Computed values

crystal; space group; case; functional; remark; result; measured
MoPt2S6; C2/m, No. 12; -; HSE06; -; magnetic moment 0.2 Bohr magnetons per atom; -
Ni2N; P42/mnm; -; r2SCAN; -; volume per atom 10 Å³/atom; -
PtCo3Fe2; P-3m1, No. 164; -; EAM (force field); -; "Hill-averaged shear modulus G_H 80.15 GPa; Young's modulus (Voigt–Reuss–Hill average) 215.6 GPa; c11 383.5 GPa; c12 175.8 GPa; c13 142.6 GPa; c33 395.4 GPa"; -
MnO4; P2/m, No. 10; spin polarization neglected; TM; doubtful: it includes the strain energy of another functional's geometry; total energy relative to the ferromagnetically initialized calculation 472.6 meV per Mn atom; -
Pd5FeSb; P4/mmm, No. 123; uniaxial strain ε = -2.25% along [110]; HSEsol; -; computed band gap 0.0 eV; -
Bi2Hf6As; P-62m, No. 189; keeping the Hf6Sb2As lattice; rev-vdW-DF2; -; computed band gap 0.0 eV; -
MoV8; I4/mmm, No. 139; -; OFR2; -; mean density of states in a window of roughly ±0.2 eV centred on E_F 1.538 states/eV per atom; -
Ni3Mo; Pm-3n, No. 223; -; EAM (force field); -; incompressibility 151 GPa; -
C9H8BrNO; P-1; -; rVV10; -; "a-axis length 7.407 Å; cell parameter along the b axis 7.450 Å; c 9.120 Å; mass per unit volume 1.882 g/cm³; mean nearest-neighbor separation 1.191 Å"; a = 7.471, b = 7.526, c = 9.411 Å (298 K, X-ray diffraction, on the paper's own axes)
Mn3Co4Fe3; P3m1, No. 156; -; HSE06; -; "mean density of states in a window of roughly ±0.2 eV centred on E_F 0.311 states/eV per atom; electron spin polarization in an energy window around E_F -23.86 %; largest atomic spin magnetic moment 3.931 μ_B"; -
PdUGe; P-62m, No. 189; -; optB86b-vdW; -; magnetic moment 0.8 Bohr magnetons per atom; -
ZrTiVS6; Cm; -; r2SCAN+D3(BJ); -; ΔH_f -1.5 eV/atom; -
CoMn3W2; R-3m, No. 166; -; WC; -; mean density of states in a window of roughly ±0.2 eV centred on E_F 1.044 states/eV per atom; -
PtAg2Ti; P4/mmm, No. 123; -; vdW-DF-C09; -; magnetic moment 0.3 Bohr magnetons per atom; -
CsGaCl3; Pm-3m; -; r2SCAN; -; mean density of states in a window of roughly ±0.2 eV centred on E_F 0.166 states/eV per atom; -
Si3Ru2C2N3; R3m, No. 160; pressurized to 16 GPa; PET-OMat-S (machine-learned potential); -; volume per atom 9 Å³/atom; -
GeC (germanium carbide); P3m1, No. 156; (0001) biaxial strain, ε = -1%; LDA; -; mean density of states in a window of roughly ±0.2 eV centred on E_F 0.188 states/eV per atom; -
Fr3HF2; P-3m1, No. 164; -; r2SCAN; -; incompressibility 18 GPa; -
SnCoTiLi; F-43m, No. 216; keeping the LiTiRhSn lattice; optPBE-vdW; -; "largest atomic spin magnetic moment 0.000 μ_B; ν (Hill average) 0.255; polycrystalline longitudinal sound velocity 4.691 km s⁻¹; aggregate shear-wave velocity V_S 2.690 km s⁻¹; Debye temperature from elastic constants 355.2 K"; -
AlCr3N2; P63/mmc, No. 194; keeping the Ti3AlN2 lattice; PBEsol; -; magnetic moment 1.0 Bohr magnetons per atom; -
Cu3PS4 (copper(I) tetrathiophosphate); P-43m, No. 215; -; GAM; -; volume per atom 18 Å³/atom; Cu3PS4 (Pmn21): volume 17.52 Å³/atom (diffraction)
CaBaSbBr; R-3m, No. 166; -; PBEsol; -; "Hill-averaged shear modulus G_H 13.54 GPa; Young's modulus (Voigt–Reuss–Hill average) 35.40 GPa; c11 48.55 GPa; c12 26.89 GPa; c13 22.27 GPa"; -
ScCsSe2; C2/c, No. 15; -; SevenNet-l3i5+D3(BJ) (machine-learned potential); -; incompressibility 14 GPa; -
Hf2TaS2Se4; P3m1; -0.8% uniaxial strain along [0001]; r2SCAN+rVV10; -; "mean density of states in a window of roughly ±0.2 eV centred on E_F 0.290 states/eV per atom; energy difference ΔE with respect to the unstrained lattice 0.244 meV atom⁻¹; stress along the uniaxial loading direction (positive for tension) -0.329 GPa"; -